DFT results

When N2 Se1 Th2 (P-3m1) is calculated with DFT (r2SCAN), the density is 9.32 g/cm³, the energy above competing phases is -304 meV/atom and the cohesive energy is 6.99 eV/atom. When it is measured, the density is 9.43 g/cm³ (Ce2O2S type, X-ray density, X-ray diffraction).

When Al2 Ba1 O8 Ti2 (P-3) is calculated with Boltzmann equation in r²SCAN, the share of the lattice thermal conductivity that is tunnelling between modes at 300 K by the Boltzmann equation in r2SCAN is 8.59 %, the ratio of the best direction's lattice thermal conductivity to the worst's at 300 K by the Boltzmann equation in r2SCAN is 1.80, the lattice thermal conductivity in its worst direction at 300 K by the Boltzmann equation in r2SCAN is 2.43 W/(m K), the mean width of the phonons, as a share of their frequency, at 300 K by the Boltzmann equation in r2SCAN is 2.07 %, the mean lattice thermal conductivity at 300 K by the Boltzmann equation in r2SCAN is 3.72 W/(m K) and the mean lattice thermal conductivity in r2SCAN at 300 K in grains of 20 nm is 2.31 W/(m K).

When Al2 Ga1 N3 (Cm) is calculated with hybrid DFT (HSE06), the computed least direct gap is 4.68 eV and the computed band gap with spin-orbit coupling is 4.68 eV. As measured, Al2 Ga1 N3 (alloy, P63mc) has a band gap of 4.87 eV (film, optical transmittance and reflectance).

We ran DFT (r2SCAN) on SrCu2O2 (I41/amd) and found that its static permittivity is 13.5.

When a (010) slab of Cs2 Se4 Si1 (C2/m) is calculated with r²SCAN+rVV10, the surface energy is 0.22 J/m2.

We ran DFT (r2SCAN) on Fe20Al3B6 (Fm-3m) and found that its largest atomic moment is 2.60 μB, its magnetisation is 1.82 T, its size of the spin polarisation at Fermi level is 29 % and its lead of parallel spins over the best other order is 158 meV per magnetic atom.

We ran DFT (r2SCAN) on C2 O6 Ti1 (Pa-3) (temperature: 300) and found that its lattice thermal conductivity along c at 300 K by the Boltzmann equation in r2SCAN is 1.35 W/(m K).

We ran evGW0 on O20 Sn7 Ti3 (Cmmm) and found that its computed band gap is 4.56 eV.

When Ag1 As1 Sr1 (P63/mmc) is calculated with Meep, on r²SCAN with the gap of HSE06, the wire-grid extinction ratio at 248 nm is 26.3 dB and the wire-grid transmittance at 248 nm is 44 %.

We ran r²SCAN+rVV10 on BiOS (Cmce) and found that its bulk modulus is 99 GPa.

We ran hybrid DFT (HSE06) on Mg3 O7 Zr2 (Cmcm) and found that its computed band gap is 4.63 eV.

We ran DFT (r2SCAN) on the (102) surface of TbFeB (Pnma) and found that its work function is 3.37 eV.

When KGaTe2 (I-42d) is calculated with r²SCAN+rVV10, the density is 4.30 g/cm³, the energy above competing phases is 51 meV/atom and the cohesive energy is 3.03 eV/atom.

When Cu2Te (C2/m) is calculated with r²SCAN+rVV10, the bulk modulus is 41 GPa.

We ran DFT (r2SCAN) on the (101) surface of Ba2Si5N8 (Pmn21) (remark: may be polar) and found that its surface energy is 1.97 J/m2.

When a (102) slab of Ba3 Lu2 O6 (I4/mmm) is calculated with DFT (r2SCAN), the surface energy is 0.81 J/m2.

When high-temperature BaGeO3 (temperature: 300) is calculated with hybrid DFT (HSE06), the lattice thermal conductivity in its best direction at 300 K by the Boltzmann equation in HSE06 is 1.56 W/(m K), the mean lattice thermal conductivity with one isotope of each element at 300 K by the Boltzmann equation in HSE06 is 1.27 W/(m K), the share of the heat-carrying phonons' scattering that is by four-phonon collisions at 300 K by the Boltzmann equation in HSE06 is 15.9 %, the free path beyond which half of the heat is carried at 300 K by the Boltzmann equation in HSE06 is 12.1 nm, the lattice thermal conductivity along a at 300 K by the Boltzmann equation in HSE06 is 1.56 W/(m K) and the lattice thermal conductivity along b at 300 K by the Boltzmann equation in HSE06 is 1.22 W/(m K).

We ran AMSET (on r²SCAN's bands) on TlPaO3 (Pm-3m) and found that its mobility of electrons in the photodiode is 4.3 cm²/(V s) and its mobility of holes in the photodiode is 19.0 cm²/(V s).

We ran DFT (r2SCAN) on Ga2 Te3 (Cc) and found that its lattice thermal conductivity in its best direction at 300 K by the Boltzmann equation in r2SCAN is 3.81 W/(m K).

When Ca1 N6 (Fddd) is calculated with DFT (r2SCAN), the lattice thermal conductivity along a at 300 K by the Boltzmann equation in r2SCAN is 2.75 W/(m K), the lattice thermal conductivity along b at 300 K by the Boltzmann equation in r2SCAN is 2.87 W/(m K), the lattice thermal conductivity along c at 300 K by the Boltzmann equation in r2SCAN is 1.77 W/(m K), the free path beyond which half of the heat is carried at 300 K by the Boltzmann equation in r2SCAN is 5.9 nm, the mean lattice thermal conductivity with one isotope of each element at 300 K by the Boltzmann equation in r2SCAN is 2.46 W/(m K) and the share of the heat-carrying phonons' scattering that is by four-phonon collisions at 300 K by the Boltzmann equation in r2SCAN is 32.0 %.

When ordered Hg0.5Zn0.5S (R3m) is calculated with AMSET without the carriers' screening of phonons (r²SCAN's bands fitted to HSE06's, with spin-orbit coupling), the share of polar phonons in the pure crystal's scattering of electrons at 900 K is 96 %, the ratio of the best axis's peak power factor with electrons at 900 K by AMSET to the worst axis's at that doping is 1.2, the peak power factor with electrons at 900 K by AMSET along the best axis is 4.2 μW/(cm K²), the conductivity with 10¹⁹ electrons per cm³ at 900 K by AMSET is 81 S/cm and the mobility with 10¹⁹ electrons per cm³ at 900 K by AMSET is 51 cm²/(V s).

We ran DFT (r2SCAN) on Co6 Fe1 Mn1 (Amm2) and found that its largest atomic moment is 3.38 μB, its magnetisation is 2.28 T, its size of the spin polarisation at Fermi level is 59 % and its lead of parallel spins over the best other order is 169 meV per magnetic atom.

We ran strained cells' stresses (r²SCAN+rVV10) on ordered CdTe0.75S0.25 (Pmm2) and found that its longitudinal modulus, as AMSET was given it is 65 GPa.

When a (20-1) slab of Ge1 Se3 Si1 (C2/m) is calculated with r²SCAN+D4, the surface energy is 0.27 J/m2.

We ran DFT (r2SCAN) on In1 Nb1 O4 (P2/c) and found that its share of the positive part of the expansion at 300 K that modes with a negative Grüneisen parameter cancel, by r2SCAN is 3 %, its mean linear thermal expansion at 300 K in the full quasi-harmonic approximation by r2SCAN is 4.5 10⁻⁶/K and its thermal pressure coefficient from 300 to 1000 K by r2SCAN is 3.04 MPa/K.

We ran r²SCAN+rVV10 on Ba1 Bi3 O6 (R-3) and found that its density is 8.56 g/cm³, its energy above competing phases is 142 meV/atom, its cohesive energy is 4.26 eV/atom and its states at Fermi level is 0.15 per eV per atom.

We ran DFT-PBEsol on chalcopyrite ZnGeSb2 and found that its volume is 28.1 Å³/atom.

We ran r²SCANh on marcasite-type RuTe2 (Pnnm) and found that its volume is 22.9 Å³/atom. Experimentally, RuTe2 (Pnnm) has a volume of 22.66 Å³/atom (diffraction).

When Hg1 Mg2 Se3 (Cc) (temperature: 300) is calculated with Boltzmann equation in PBEsol, the mean lattice thermal conductivity at 300 K by the Boltzmann equation in PBEsol is 1.41 W/(m K) and the mean width of the phonons, as a share of their frequency, at 300 K by the Boltzmann equation in PBEsol is 2.80 %.

When K1 O3 V1 (Pbcm) is calculated with hybrid DFT (HSE06), the computed least direct gap is 4.82 eV, the density is 2.81 g/cm³ and the energy above competing phases is 6 meV/atom. Experimentally, it has a band gap of 3.1 eV (powder, 295 K, diffuse reflectance) and a density of 2.848 g/cm³ (orthorhombic, calculated from measured cell, X-ray density).

We ran r²SCAN+rVV10, from the optical spectrum on In4 Ir1 La1 (Cmcm) and found that its plasma energy of the free electrons is 4.25 eV.

When Ba1 Ca1 Sn1 (Pnma) is calculated with G0W0 with the Wannier-Mott model (from r²SCAN) (remark: with the binding by the Wannier-Mott model), the computed optical gap by G0W0 and the Bethe-Salpeter equation is 0.69 eV and the energy of the lowest direct exciton by G0W0 and the Bethe-Salpeter equation is 0.75 eV.